DFT results

## ordered GaAs₀.₄Sb₀.₆(100) (space group Imm2), 6.3 Å slab
WC results
ionization potential: 4.75 eV

## Ti₄AlGeC₂ (space group P-6m2), neutral missing Al atom, -1.2% biaxial strain in the (0001) plane of the ordered structure, 32-atom supercell, referenced to the pure elements
DFT-LDA results
remark: doubtful: it includes the strain energy of another functional's geometry
formation energy: 3.22 eV

## cesium chloride (space group Pm-3m)
DFT-LDA results
lattice constant a: 3.975 Å
density: 4.451 g/cm³
mean distance to the nearest neighbour: 3.443 Å
mean distance from Cs to its 8 nearest neighbours: 3.443 Å
expt.: a = 4.11 Å (CsCl type, form stable below 445 C), density 3.988 g/cm³ (CsCl type)

## Ga₂AlPAs₂(11-20) (space group P3m1), 7.9 Å slab
HSE06@PBE results
electron affinity: 3.89 eV

## C54 TiGe2 (space group Fddd), neutral Ge vacancy, 36-atom cell, Ge-rich
MACE-MPA-0 (machine-learned potential) results
formation energy: 1.42 eV

## MnP-type chromium arsenide(010), 3.6 Å slab
r²SCAN results
magnetic moment: 1.50 μB/atom

## CrMnAlSb(001) (space group P2₁), 5.0 Å slab
r²SCAN+rVV10 results
work function: 4.26 eV

## 1T-HfS2 (space group P-3m1), sheet, 3 layers
DFT-LDA results
electron affinity: 5.49 eV

## α-PbO2-type titania
B3LYP results
calculated widest gap near the Fermi level: 4.471 eV
calculated gap between filled and empty levels: 4.471 eV
expt.: TiO2 (Pbcn): band gap 3.18 eV (powder, nanostructure, valence-loss EELS and UV-VIS diffuse reflectance)

## Fe₃Ni₂ (space group C2/m)
PET-OMat-S (machine-learned potential) results
formation energy: 0.01 eV/atom

## ScZnAlO₄ (space group R3m), In incorporated on the Zn sublattice, biaxially strained by -3% in the ordered crystal's own (0001) plane, 1 out of 4
GGA-PBE results
remark: doubtful
net spin moment of the cell: 0.124 μB
largest spin moment on one atom: 0.026 μB

## BiSbSe₂Te (space group R3m), 2D sheet, 3-layer slab
r²SCAN+D3(BJ) results
remark: doubtful
electron affinity: 4.73 eV

## Ce₂ZrO₆(10-10) (space group P-3m1), 6.5 Å slab
GGA-PBEsol results
calculated smallest direct gap: 1.984 eV

## K3TaNb2O9 (space group Amm2), neutral K vacancy (site 2 of 2), 30-atom cell, from the pure elements
SevenNet-l3i5 (machine-learned potential) results
formation energy: 4.03 eV

## Ba2LaCu2TlO7 (space group Pmm2), neutral Cu vacancy, 26-atom cell, from the pure elements
GGA-PBE results
remark: doubtful: it includes the strain energy of another functional's geometry
formation energy: 1.53 eV

## gold (space group Fm-3m)
DFT-LDA results
density of states within about 0.2 eV of the Fermi level: 0.296 states/eV per atom
mean Fermi velocity: 13.10 10⁵ m/s

## rutile vanadium dioxide(100), 11.5 Å slab
GGA-PBE results
surface energy: 0.45 J/m2

## Zr3Se2S4 (space group P-1), sheet, 2 layers
r²SCAN+rVV10 results
ionization potential: 6.46 eV

## copper indium telluride (space group C2/m)
GGA-PBE results
shortest distance between two atoms: 2.779 Å

## cadmium indate (space group Imma), neutral missing In atom (6-fold site), cell size N_atoms = 28
GGA-PBEsol results
net spin moment of the cell: 3 μB
largest spin moment on one atom: 0.273 μB

## GeAsSe (space group Pnna), 2D sheet, 3-layer slab
DFT-LDA results
electron affinity: 3.94 eV

## BeCd₂SSe₂ (space group Imm2)
GGA-PBE results
elastic Debye temperature: 250.2 K

## ordered Sc₀.₅Al₀.₅N(11-20) (space group P3m1), 8.3 Å slab
GGA-PBEsol results
electron affinity: 2.17 eV

## BaHfSe₆, 2D sheet
GGA-PBE results
remark: doubtful
density of states within about 0.4 eV of the Fermi level: 0.408 states/eV per atom